First-principles data

crystal & space group & case & method & remark & result & observed \\
\hline
Sb₂TeSe₂ & #6 & - & HSE06 under pressure (with r2SCAN+rVV10's cells and pressures) & - & HSE06 band gap volume deformation potential 1.90 eV; volume deformation potential a_V of the smallest direct HSE06 gap 2.03 eV & - \\
Hf₄Ni₄Be₂Si₅ & #139 & - & the learned potential PET-OMATPES, at its own relaxed structure and not DFT's & - & volume V after geometry optimisation with a machine-learned force field 13.36 Å³/atom; MLFF-predicted E_form after MLFF relaxation -0.736 eV atom⁻¹; ML-potential decomposition energy (negative if stable, all structures relaxed with the same potential) 43 meV per atom & - \\
Na2ZnGeO4 & Pc & no spin & r²SCAN & - & cell volume per atom 13.2 Å³/atom & Na2ZnGeO4 (Pc): volume = 13.26 Å³/atom (diffraction) \\
Rb2Mn2O3(TeO3)2 & R3m & - & r2SCAN+U & - & max. atomic moment 2.64 μB; magnetization 0.00 T; ferromagnetic stabilization energy relative to the lowest competing magnetic order -35 meV per magnetic atom & - \\
EuCdBr₄ & #10 & - & r2SCAN+rVV10 & - & cell volume per atom 32.0 Å³/atom & - \\
Cu₂FeSiSe₄ & #121 & - & HSE & - & calculated E_gap 1.94 eV & - \\
ThTiO₄ & #88 & - & DD-RSH-CAM with spin-orbit coupling & - & calculated E_gap 6.74 eV & - \\
RbSnSb & #186 & - & DD-RSH-CAM with spin-orbit coupling & - & calculated smallest vertical gap relative to the band gap E_g, both from DD-RSH-CAM 0.06 eV & - \\
CaIr₄Zn₂Ge₂ & #139 & compare: mixture & RPBE & - & V_0 (RPBE) 16.72 Å³/atom; ΔE_f (RPBE) -0.384 eV atom⁻¹ & - \\
Heusler Cu2ZrAl & Fm-3m & - & GGA-PBE & - & formation energy -0.37 eV atom⁻¹ & - \\
Rb₅Au₃S₄ & #5 & - & PBEsol, from the elastic constants & - & polycrystalline longitudinal sound velocity 2.18 km/s; polycrystalline shear wave velocity v_s 1.06 km/s; elastic Debye temperature 106 K & - \\
BaTe & #216 & - & r²SCAN & - & cell volume per atom 59.9 Å³/atom & BaTe (Fm-3m): volume = 42.62 Å³/atom (diffraction) \\
LaLuS₃ & #62 & - & GGA-PBE & - & calculated smallest direct gap 0.69 eV & - \\
Fe2ThUO6 & Pmc21 & - & r2SCAN+U & - & max. atomic moment 3.42 μB; magnetization 0.19 T; ferromagnetic stabilization energy relative to the lowest competing magnetic order -35 meV per magnetic atom & - \\
TlF & #148 & - & r2SCAN+rVV10 & - & magnetic moment per atom 0.00 μ_B/atom & - \\
TaNiP & #62 & - & r²SCAN & - & magnetic moment per atom 0.00 μ_B/atom & - \\
Cs₂CoF₆ & #225 & - & r2SCAN+U & the magnetic order is undecided & magnetic moment per atom 0.11 μ_B/atom & - \\
Li₂NiMn₃O₈ & #166 & - & r2SCAN+U & - & magnetic moment per atom 0.50 μ_B/atom & LiNi0.5Mn1.5O4 (alloy, spinel): saturation moment per atom = 0.469 μB (4.2 K) \\
BaLaAlO₄ & #107 & compare: structure & RPBE & - & RPBE band gap 2.92 eV & - \\
Dy₂O₂BrCl & #129 & - & GGA-PBE & - & formation energy -3.01 eV atom⁻¹ & - \\
Mn₂CrBr₂Cl₄ & #58 & - & r2SCAN+U+rVV10 & - & calculated smallest direct gap 1.12 eV & - \\
Lu₂TiO₅ & #12 & - & r2SCANh & - & electronic band gap (r2SCANh hybrid meta-GGA) 4.16 eV & - \\
RbBiF₄ & #123 & - & r²SCAN & - & formation energy -2.74 eV atom⁻¹ & - \\
Sr2MgGe2O7 & P-421m & - & PBE0 & - & calculated smallest direct gap 6.33 eV; density 4.25 g/cm3 & - \\